Calculated properties

compound  space group  system  theory  remark  ionization energy [eV]  experiment
C2 Si1 Ti1(112̄0) surface  P3m1, No. 156  8.0-Å-thick slab  WC  -  4.2  -
Ga1 N1  -  two-dimensional (2D) nanosheet  PBEsol  -  5.4  -
Y2ScGaN4  Cm  (010) surface, 8.1 Å film  PW91  -  3.1  -
Hf2 S3 Se1  Cm, No. 8  two-dimensional (2D) nanosheet, 2-layer slab  PBE0@PBE  -  6.9  -
nantokite (CuCl)  -  (110)-oriented surface, 16.8-Å-thick slab  PBE+D3  doubtful: the cells may differ in a second way, such as a distortion that only some of them made, so their differences needn't come from the stated change  5.4  -
3R-MoS₂  -  two-dimensional (2D) nanosheet, 3-layer slab  r²SCAN+rVV10  doubtful  5.6  MoS2 (2H monolayer, P63/mmc): ionisation energy 6.02 eV (monolayer, UPS)
Al2 C1 Te1(112̄0) surface  R3m, No. 160  3.6-Å-thick slab  HSE06  -  5.5  -
Al1 As1  -  thin (110)-oriented layer, thickness ~14 Å, N replacing the outermost As atoms  r²SCAN  -  4.7  -
Cs2Se3  Cmc21  (100) surface, 8.1 Å film  PBE0@PBE  -  5.4  -
Al1 In2 N6 Sc3(100) surface  C2/m, No. 12  14.3-Å-thick slab  PBEsol  -  4.0  -
Al4 Ge1 O8(001) surface  C2/m, No. 12  22.8-Å-thick slab  PBE+D3  -  6.6  -
chalcopyrite CuInSe2  I-42d  (110) surface, 8.2 Å film  LDA  -  5.3  CuInSe2 (I-42d): ionisation energy 5.65 eV (single crystal, (011) face, photoelectron spectroscopy)
CuPt-ordered GaAlAs₂(112̄0) surface  R3m, No. 160  12.1-Å-thick slab  PBEsol  -  5.2  -
12R-PbI₂  R3̄m, No. 166  two-dimensional (2D) nanosheet, 3-layer slab  LDA  -  6.4  -
Pb1 S1 Se1 Sn1(112̄0) surface  R3m, No. 160  4.2-Å-thick slab  rev-vdW-DF2  -  4.9  -
WMoS4  Pmmn  sheet, 1 layer  PBE+D3(BJ)  -  5.8  -
chalcopyrite AgAlSe2  I-42d  (110) surface, 4.2 Å film  HSE06@PBE  -  6.8  -
PtPdTe4  P21/c  (010) surface, 6.8 Å film  PBEsol  -  4.9  -
delafossite AgAlO₂(112̄0) surface  R3̄m, No. 166  5.8-Å-thick slab  HSE06@PBE  -  6.4  -
S1 Se1 Sn1  -  neutral Sn vacancy (next to 4 S and 2 Se) in a sheet, 27-atom host supercell  RPBE  doubtful  6.1  -
Bi1 Li2 Nb1 O6(112̄0) surface  R3̄, No. 148  7.8-Å-thick slab  r²SCAN  -  7.4  -
orthorhombic BaH₂(010) surface  -  4.1-Å-thick slab  optB88-vdW  -  4.4  -
Bi2InSbTe3Se3  Cm  sheet, 1 layer  HSE06@PBE  doubtful  5.7  -
Al1 Ga1 S3(001) surface  C2/m, No. 12  13.5-Å-thick slab  AM05  -  6.2  -
B1 P1  P6₃/mmc, No. 194  two-dimensional (2D) nanosheet, 3-layer slab  HSE06  -  5.5  -
Cd1 Mg1 S2(112̄0) surface  P3m1, No. 156  6.0-Å-thick slab  HSE06@PBE  -  6.9  -
Sc2In3AlN6  C2/m  (010) surface, 14.4 Å film  r²SCAN  -  3.9  -
Rb1 S2 Y1(112̄0) surface  R3̄m, No. 166  6.1-Å-thick slab  PBEsol  -  4.0  -
S2 W1  P6₃/mmc, No. 194  two-dimensional (2D) nanosheet, 1-layer slab  LDA  -  5.9  S2 W1 (R3m): ionisation energy 5.74 eV (film, 1 layer)
In1 S1 Se2 Y1  R3m, No. 160  two-dimensional (2D) nanosheet, 2-layer slab  HSE06@PBE  doubtful  7.5  -
As1 O1 Y1 Zn1(100) surface  P4/nmm, No. 129  7.9-Å-thick slab  LDA  -  3.8  -
Ge1 O2  -  thin (001)-oriented layer, thickness ~11 Å, Se replacing the outermost O atoms  PBE  -  6.3  -